Computed values

Formula & Space group & System & experiment & Theory & Remark & Volume [Å3/atom] \\
\hline
Ti5Ni3 & Im-3m & - & - & HSE06 & - & 13.9 \\
cubic antiperovskite Ca₃SnO & - & biaxially strained by -0.75% in the (110) plane & unstrained Ca3SnO (Pm-3m): volume 22.59 Å³/atom (diffraction) & OFR2 & - & 21.6 \\
Ru₃Ir₄ & I4/mmm & - & - & MACE-MPA-0 (machine-learned potential) & - & 14.2 \\
Co4SiGe & Pmn21 & - & - & SevenNet-0 (machine-learned potential) & - & 11.2 \\
C₇H₄I₂Se & P2₁/m & - & - & rVV10 & - & 15.6 \\
AgInTe₂ (silver indium telluride) & Pmn2₁ & - & AgInTe2 (I-42d): volume 33.02 Å³/atom (diffraction) & MACE-MPA-0 (machine-learned potential) & - & 35.1 \\
In₂Ga₄TeS₃Se₂ & Cm & - & - & HSE06+D3 & - & 26.4 \\
Ti9O17 & P-1 & -1% biaxial strain in the (010) plane & unstrained Ti9O17 (P-1): volume 10.53 Å³/atom (diffraction) & PBEsol & - & 10.3 \\
Cu₂SiSe₃ & Cm & - & - & PBEsol & doubtful: it relaxed to a cell whose proportions differ from the given one's by over 8% & 20.5 \\
ordered EuS₀.₅Te₀.₅ & P4/mmm & +3% [100] uniaxial strain & - & SevenNet-l3i5 (machine-learned potential) & - & 31.3 \\
Pt₂Al₃ & P6₃/mmc & - & - & r2SCAN & - & 17.0 \\
Li₃Mg & Fm3̄m & - & - & HSE06 & - & 20.4 \\
CoPtNi3Al5 & I4mm & +1.5% biaxial strain in the (001) plane & - & r2SCAN & - & 12.2 \\
SrAg₆As₂ & P4/mmm & at a pressure of 3 GPa & - & PET-MAD-S 1.6 (machine-learned potential) & - & 19.2 \\
SiI₃At & Pmn2₁ & at a pressure of 2 GPa & - & rev-vdW-DF2 & - & 36.7 \\
Ta₂Fe₃Co & P6₃/mmc & - & - & MACE-MPA-0 (machine-learned potential) & - & 13.0 \\
ordered Ge₀.₆Sn₀.₄Se₀.₂Te₀.₈ & Imm2 & - & - & SOGGA & - & 26.7 \\
ordered In₀.₈Al₀.₂As & Cm & - & - & MACE-MPA-0 (machine-learned potential) & - & 28.3 \\
BiO₂ (bismuth dioxide) & C2/c & biaxially strained by +1.5% in the (100) plane & unstrained BiO2 (C2/c): volume 13.98 Å³/atom (diffraction) & r2SCAN & - & 14.6 \\
33R-silicon carbide & R3m & - & SiC (P3m1): volume 10.33 Å³/atom (diffraction) & Vashishta (force field) & - & 10.3 \\
Al2NbW5 & Cmmm & - & - & PET-MAD-S 1.6 (machine-learned potential) & - & 15.8 \\
ordered AlP₀.₄Sb₀.₆ & Imm2 & - & - & MACE-MPA-0 (machine-learned potential) & - & 25.7 \\
Cd3Mg2Se3Te2 & R3m & at 4 GPa & - & SOGGA & - & 21.9 \\
MgHfPd₂ & Fm3̄m & - & - & BLYP & - & 18.0 \\